{"compound": "alpha-Ta", "system": "[110]–[001] shear strain: +2.25%", "method": "AM05", "density of states within about 0.2 eV of the Fermi level [states/eV per atom]": 1.290, "mean Fermi velocity [10⁵ m/s]": 6.152, "energy relative to the unstrained cell [meV/atom]": 2.228, "shear stress [GPa]": 1.863}
{"compound": "monoclinic Sb₄As₃I₃", "space_group": "C2/m, No. 12", "method": "LDA", "density of states within about 0.2 eV of the Fermi level [states/eV per atom]": 0.445}
{"compound": "IrCu", "space_group": "P4/mmm", "method": "PW91", "density of states within about 0.2 eV of the Fermi level [states/eV per atom]": 1.559, "mean Fermi velocity [10⁵ m/s]": 3.408}
{"compound": "monoclinic Mo₃MnN₄", "space_group": "P2/m, No. 10", "method": "PBE", "density of states within about 0.2 eV of the Fermi level [states/eV per atom]": 0.569, "spin polarisation near the Fermi level [%]": 0.03, "largest spin moment on one atom [μB]": 1.546}
{"compound": "tetragonal Fe₆CoPt", "space_group": "P4/mmm, No. 123", "system": "ε_biax = +1% in the (001) plane", "method": "PBEsol", "density of states within about 0.2 eV of the Fermi level [states/eV per atom]": 0.625, "spin polarisation near the Fermi level [%]": -39.96, "largest spin moment on one atom [μB]": 2.700, "energy relative to the unstrained cell [meV/atom]": 1.325, "mean in-plane stress, positive in tension [GPa]": 1.989}
{"compound": "hexagonal LuNi₅", "space_group": "P6/mmm, No. 191", "system": "uniaxial [11̄00] strain of +2%", "method": "r²SCAN", "density of states within about 0.2 eV of the Fermi level [states/eV per atom]": 0.786, "spin polarisation near the Fermi level [%]": -56.31, "largest spin moment on one atom [μB]": 0.488}
{"compound": "rhombohedral CdSiSeTe₂", "space_group": "R3m, No. 160", "method": "PBE+rVV10L", "remark": "doubtful: the k-mesh, or the interpolation on it, may be too coarse", "density of states within about 0.2 eV of the Fermi level [states/eV per atom]": 0.456}
{"compound": "hcp Co", "method": "LDA", "density of states within about 0.2 eV of the Fermi level [states/eV per atom]": 0.942, "spin polarisation near the Fermi level [%]": -46.97, "largest spin moment on one atom [μB]": 1.561, "observed": "ordered moment 1.71 μB (powder, for Co)"}
{"compound": "TaSnS4", "space_group": "P-3m1", "method": "r²SCAN", "density of states within about 0.2 eV of the Fermi level [states/eV per atom]": 0.307}
{"compound": "B2 RuAl", "system": "uniaxial [110] strain of +1.2%", "method": "PBEsol", "density of states within about 0.2 eV of the Fermi level [states/eV per atom]": 0.778, "mean Fermi velocity [10⁵ m/s]": 5.671, "energy relative to the unstrained cell [meV/atom]": 1.811, "uniaxial stress, positive in tension [GPa]": 3.552}
{"compound": "orthorhombic AuAg₃", "space_group": "Cmmm, No. 65", "system": "[010]–[100] shear strain: +3.6%", "method": "PBE", "density of states within about 0.2 eV of the Fermi level [states/eV per atom]": 0.292, "energy relative to the unstrained cell [meV/atom]": 2.413, "shear stress [GPa]": 1.377}
{"compound": "2H-VS₂", "space_group": "P6₃/mmc, No. 194", "system": "fixed TaS₂ cell", "method": "PBE+D3(BJ)", "density of states within about 0.2 eV of the Fermi level [states/eV per atom]": 0.508, "spin polarisation near the Fermi level [%]": -60.77, "largest spin moment on one atom [μB]": 0.808, "Drude plasma energy (mean over directions) [eV]": 1.577, "Drude plasma energy (in the basal plane) [eV]": 1.654, "Drude plasma energy (along c) [eV]": 1.408}
{"compound": "monoclinic Ag₂In", "space_group": "Cm, No. 8", "system": "ε_biax = -1.2% in the (001) plane", "method": "LDA", "density of states within about 0.2 eV of the Fermi level [states/eV per atom]": 0.249, "energy relative to the unstrained cell [meV/atom]": 2.408, "mean in-plane stress, positive in tension [GPa]": -1.647}
{"compound": "epsilon-Cu₃Sn", "space_group": "Pmmn, No. 59", "method": "PW91", "density of states within about 0.2 eV of the Fermi level [states/eV per atom]": 0.264}
{"compound": "tetragonal SnMgS₂", "space_group": "P4/mmm, No. 123", "method": "LDA", "density of states within about 0.2 eV of the Fermi level [states/eV per atom]": 0.059}
{"compound": "bcc Fe", "space_group": "Im3̄m, No. 229", "method": "RPBE", "density of states within about 0.2 eV of the Fermi level [states/eV per atom]": 0.924, "mean Fermi velocity [10⁵ m/s]": 4.164, "spin polarisation near the Fermi level [%]": 47.27, "largest spin moment on one atom [μB]": 2.177, "observed": "ordered moment 2.18 μB (for Fe, net of 3d and 4s parts, neutron diffraction)"}
{"compound": "Sr2HfFeO6", "space_group": "Fm-3m", "method": "TPSS", "density of states within about 0.2 eV of the Fermi level [states/eV per atom]": 0.385, "spin polarisation near the Fermi level [%]": -100, "largest spin moment on one atom [μB]": 1.644}
{"compound": "monoclinic Li₄NiPdAs₄", "space_group": "C2/m, No. 12", "system": "ε_biax = +0.5% in the (001) plane", "method": "LDA", "density of states within about 0.2 eV of the Fermi level [states/eV per atom]": 0.206, "energy relative to the unstrained cell [meV/atom]": 0.317, "mean in-plane stress, positive in tension [GPa]": 0.626}
{"compound": "hexagonal Cd₃Al", "space_group": "P6̄m2, No. 187", "system": "fixed In₃Al cell", "method": "LDA (VWN)", "remark": "doubtful", "density of states within about 0.2 eV of the Fermi level [states/eV per atom]": 0.376, "mean Fermi velocity [10⁵ m/s]": 11.19}
{"compound": "Mn3Se2", "space_group": "P4mm", "method": "PBEsol", "density of states within about 0.2 eV of the Fermi level [states/eV per atom]": 0.755, "spin polarisation near the Fermi level [%]": -30.02, "largest spin moment on one atom [μB]": 2.489}
{"compound": "cubic NaSr₂OsS₆", "space_group": "Fm3̄m, No. 225", "system": "at 6 GPa", "method": "PBE", "density of states within about 0.2 eV of the Fermi level [states/eV per atom]": 0.822}
{"compound": "RuIr", "space_group": "P-6m2", "method": "SCAN", "density of states within about 0.2 eV of the Fermi level [states/eV per atom]": 0.790, "mean Fermi velocity [10⁵ m/s]": 6.012}
{"compound": "rhombohedral PtCu₆", "space_group": "R3̄m, No. 166", "method": "optB88-vdW", "density of states within about 0.2 eV of the Fermi level [states/eV per atom]": 0.317}
{"compound": "trigonal CrSbCl", "space_group": "P3m1, No. 156", "method": "rev-vdW-DF2", "remark": "not the ground state", "density of states within about 0.2 eV of the Fermi level [states/eV per atom]": 0.740, "mean Fermi velocity [10⁵ m/s]": 2.545, "spin polarisation near the Fermi level [%]": 63.56, "largest spin moment on one atom [μB]": 3.363}